Simulation summary

## PoCl2 in #123, initial symmetry P4/mmm
LDA results
volume per atom: 27.2 Å³ per atom
experiment: PoCl2 (Pmmm): volume = 23.77 Å³/atom (diffraction)

## InPdLi2 in #216
PBEsol results
volume per atom: 15.7 Å³ per atom

## Li8Ge in #139
PET-OMAD-S (machine-learned potential) results
volume per atom: 17.4 Å³ per atom

## ordered Ba3Mg0.5Hg0.5 in #139
HSE06 results
volume per atom: 53.7 Å³ per atom

## Ti4SnC2Se in P-6m2
PET-OMAD-S (machine-learned potential) results
volume per atom: 13.8 Å³ per atom

## Mn3Fe in P63/mmc
PET-OMat-S (machine-learned potential) results
volume per atom: 10.7 Å³ per atom

## Fr2Pt2Br3Cl3 in R-3m
PET-MAD-S 1.6 (machine-learned potential) results
volume per atom: 27.9 Å³ per atom

## Ta3Nb2Rh in P4/mmm
MACE-MPA-0 (machine-learned potential) results
volume per atom: 17.6 Å³ per atom

## Au4AgSc5 in #123
PBEsol results
volume per atom: 19.0 Å³ per atom

## VSnTiS6 in #163
r2SCAN+rVV10 results
volume per atom: 20.2 Å³ per atom

## Ge6O in #162
PET-OMat-S (machine-learned potential) results
volume per atom: 17.9 Å³ per atom

## ordered HgS0.25Se0.25Te0.5 in #82, under biaxial strain of +2.4% in the (100) plane
Stillinger-Weber (force field) results
volume per atom: 30.5 Å³ per atom

## Ru3WCu2Ti2 in #99
PBEsol results
volume per atom: 13.7 Å³ per atom

## Bi2Ge2S7 in #12
WC results
volume per atom: 25.7 Å³ per atom

## Mn2Sc2CSi2 in #12, ferromagnetic configuration
r2SCAN results
volume per atom: 14.1 Å³ per atom

## Al2BaGeO6 in #148
SevenNet-l3i5 (machine-learned potential) results
volume per atom: 13.7 Å³ per atom

## Hg4FeHf in #216
SevenNet-l3i5 (machine-learned potential) results
volume per atom: 21.7 Å³ per atom

## C5H4N2Se2 in #11, under biaxial strain of -1% in the (010) plane
vdW-DF3-opt2 results
volume per atom: 11.4 Å³ per atom

## C6H4N2O in #14, 2 GPa
rVV10 results
volume per atom: 9.2 Å³ per atom
experiment: C6H4N2O (P21/c) at ambient pressure: volume = 10.66 Å³/atom (295 K, diffraction)

## IrFe5 in #65, 5 GPa
PBEsol results
volume per atom: 11.5 Å³ per atom

## 87R-silicon carbide, [1-100] axis strained uniaxially by -1.5%
PBEsol results
volume per atom: 10.2 Å³ per atom
experiment: unstrained SiC (R3m): volume = 10.34 Å³/atom (diffraction)

## NbAu3Te4 in #46
PBEsol results
volume per atom: 27.0 Å³ per atom

## Cs2UO4 (cesium uranate) in #65
r2SCAN results
volume per atom: 27.0 Å³ per atom

## C2ZnN2Se2 in #12, 0.5 GPa
LDA results
volume per atom: 17.1 Å³ per atom